Calculated properties

SrIn2SnO6 (R3), Rb substituting for Sr, 1 in 4 / r2SCAN / net spin moment of the cell: 1 μB / largest spin moment on one atom: 0.165 μB
Pt1 S2 (Pbca), sheet, 1L / rev-vdW-DF2 / calculated band gap: 1.93 eV [experimental value: Pt1 S2 (1T layered, P-3m1): band gap 1.03 eV (few layers, film, 3.8 nm, 77 K, STS)]
Fe3 In1 Pb2 (Cmmm) / r2SCAN / bulk modulus: 74 GPa
Mg1 Rh1 Y2 (P4/mmm), Cu$_{\mathrm{Mg}}$ defect, substituted fraction x = 1/8 / r2SCAN / lattice constant a: 3.521 Å / lattice constant c: 7.526 Å / mean distance from the doped site to its 12 nearest neighbours: 3.314 Å / change in volume per atom: -3.095 %
Ni1 Pd1 Sn1 Ti1 (F$\bar{4}$3m), (110) facet, 8.8 Å thin film / PBEsol / work function: 4.46 eV
Bi1 Br1 Se1, sheet / HISS (remark: doubtful) / electron affinity: 4.54 eV
Hf1 Se3 Te1 V1 (Pm) / r2SCAN+D3(BJ) / net moment: 0.21 μB per atom
Br2 Cs1 In1 (C2/c) / r2SCAN / volume: 42.4 Å³ per atom
C1 Nb2 Sb1 (R$\bar{3}$m), (11$\bar{2}$0) facet, 8.2 Å thin film / PBEsol / density of states within about 0.2 eV of the Fermi level: 0.837 states/eV per atom
BaZnP, (010) film, about 12 Å thick (on the ordered crystal's own axes), with Cu for the outermost Zn / HSE06 / electron affinity: 2.01 eV
Mg1 Pd6 Zn5 (Cmmm), (010) facet, 6.1 Å thin film / r2SCAN / density of states within about 0.2 eV of the Fermi level: 0.425 states/eV per atom
Ga1 Nb5 Sn2 (C2/c), Vac$_{\mathrm{Nb}}^{0}$ defect (15-fold site), 32-atom supercell / HSE03 / density of states within about 0.4 eV of the Fermi level: 0.527 states/eV per atom